Calculated properties

When monoclinic Mg3Nb2O8 (C2/m, #12) (uniaxially strained by -3% along [001]) is calculated with GGA-PBEsol, the V/N is 11.6 A^3/atom. We ran HSE06 on rhombohedral Ge5SSe2Te2 (R3m, #160) and found that its V/N is 23.4 A^3/atom. When monoclinic Se4Sn2Te2V (C2/m, #12) is calculated with rVV10 (remark: not the ground state), the V/N is 27.3 A^3/atom. When orthorhombic Al5As6Ga (Pmm2, #25) is calculated with PET-OMAD-S (machine-learned potential), the V/N is 22.9 A^3/atom. When Mn2InGa2 (Cmmm) is calculated with HISS (remark: not the ground state; doubtful: it relaxed to a cell whose proportions differ from the given one's by over 8%), the V/N is 18.4 A^3/atom. When trigonal Al6AsN5 (P31m, #157) is calculated with r²SCAN, the V/N is 11.9 A^3/atom. When monoclinic Pb5S2SnTe4 (Cm, #8) is calculated with PET-OMAD-S (machine-learned potential), the V/N is 30.5 A^3/atom. We ran r²SCAN on BeMgCd2Te4 (P-42m) (+1.6% biaxial strain in the (001) plane) and found that its V/N is 31.7 A^3/atom. We ran GGA-PBEsol on monoclinic Mn2Pb2S3Te (Pm, #6) and found that its V/N is 25.4 A^3/atom. We ran GGA-PBEsol on fct FePt and found that its V/N is 13.4 A^3/atom. Experimentally, it has a volume of 13.70 Å³/atom (diffraction). When trigonal Al6AsP4Sb (P3m1, #156) is calculated with HISS, the V/N is 22.0 A^3/atom. We ran GGA-PBEsol on Ra2YMoO6 (Fm-3m) (-0.75% biaxial strain in the (001) plane) and found that its V/N is 14.7 A^3/atom. When rhombohedral NbTa2W4 (R-3m, #166) is calculated with r²SCAN, the V/N is 16.6 A^3/atom. When monoclinic Ga2S3 is calculated with PET-MAD-S 1.6 (machine-learned potential), the V/N is 21.9 A^3/atom. In experiments on Ga2S3 (Cc), the volume is 21.34 Å³/atom (294 K, diffraction). When ZnTe (F-43m) (-1% biaxial strain in the (001) plane) is calculated with bond-order (force field), the V/N is 27.2 A^3/atom. Experiment gives unstrained ZnTe (F-43m) a volume of 28.22 Å³/atom (diffraction). When orthorhombic Cd2Mg2SSeTe2 (Amm2, #38) is calculated with HSE06, the V/N is 29.9 A^3/atom. When orthorhombic Al4AsP2Sb (Amm2, #38) ((001) plane strained biaxially by +0.75%) is calculated with N12, the V/N is 22.5 A^3/atom. When CoNiCu4 (P4/mmm) is calculated with EAM (force field), the V/N is 11.6 A^3/atom. When tetragonal AlHfZn (I4mm, #107) is calculated with r2SCAN+rVV10, the V/N is 16.7 A^3/atom. We ran r²SCAN on orthorhombic AgAsS (Pnma, #62) and found that its V/N is 23.4 A^3/atom. We ran BEEF-vdW on orthorhombic HfIn3Pt3Zr2 (Amm2, #38) and found that its V/N is 19.9 A^3/atom. We ran r2SCANh on orthorhombic CoO6Pt3 (Cmmm, #65) (under an applied pressure of 4 GPa) (remark: not the ground state) and found that its V/N is 10.8 A^3/atom. We ran LDA on monoclinic SnTe4Y2 (C2/m, #12) and found that its V/N is 33.2 A^3/atom. We ran HSE06 on Zr3MoW2Si3 (Amm2) and found that its V/N is 16.6 A^3/atom.